First-principles data

wurtzite mercury telluride by r²SCAN+rVV10 -> bulk elastic modulus 43 GPa; vs observed: HgTe (4-coordinated): bulk modulus 42.3 GPa
Ba8HgN4 in R-3m by r²SCAN+rVV10 -> bulk elastic modulus 25 GPa
hexagonal antiperovskite Ba3SbN in P6_3/mmc by r²SCAN+rVV10 -> bulk elastic modulus 31 GPa
La3Ga3Al in Imm2 by r²SCAN+rVV10 -> bulk elastic modulus 56 GPa
ZrIr3Si2 in C2/m by r²SCAN+rVV10 -> bulk elastic modulus 250 GPa
Ac2Ag5Zn5 in Pmmm by r2SCAN -> bulk elastic modulus 78 GPa
Hf9Cr4Fe in P6_3/mmc by r2SCAN -> bulk elastic modulus 104 GPa
La2MnO2Se2 in Cmc2_1 by r2SCAN -> bulk elastic modulus 73 GPa
Sb2TeBr in R-3m by r²SCAN+rVV10 -> bulk elastic modulus 24 GPa
CaNi2Al in Pmma by r2SCAN -> bulk elastic modulus 70 GPa
SrTh3Bi4 in Cmmm by r²SCAN+rVV10 -> bulk elastic modulus 64 GPa
Ta3Se2S4 in C2/m by r²SCAN+rVV10 -> bulk elastic modulus 46 GPa
Ag4(SeO4)Te in P2_13 by r2SCAN -> bulk elastic modulus 39 GPa
Li4Sn5O12 in C2/c by r²SCAN+U -> bulk elastic modulus 95 GPa
ScPtAl in P-62m by r2SCAN -> bulk elastic modulus 135 GPa
BiInO2 in P6_3/mmc by r²SCAN+rVV10 -> bulk elastic modulus 130 GPa
Ca2CuIn3 in Cm by r2SCAN -> bulk elastic modulus 50 GPa
YSb3S6 in P2_1/m by r²SCAN+rVV10 -> bulk elastic modulus 35 GPa
ZrGe2O6 in Pbcn by r2SCAN -> bulk elastic modulus 231 GPa
zinc cyanamide in I-42d by r²SCAN+rVV10 -> bulk elastic modulus 81 GPa
arsenic in Pm-3m by r²SCAN+rVV10 -> bulk elastic modulus 89 GPa; vs observed: As (R-3m): bulk modulus 41.2 GPa (single crystal, single-crystal X-ray diffraction in helium at room temperature)
FeB-type MnB in Pnma by r2SCAN -> bulk elastic modulus 272 GPa
CuZnAlTe3 in Cm by r²SCAN+rVV10 -> bulk elastic modulus 56 GPa
ordered Na0.75Li0.25GaSi2O6 in P2 by r2SCAN -> bulk elastic modulus 128 GPa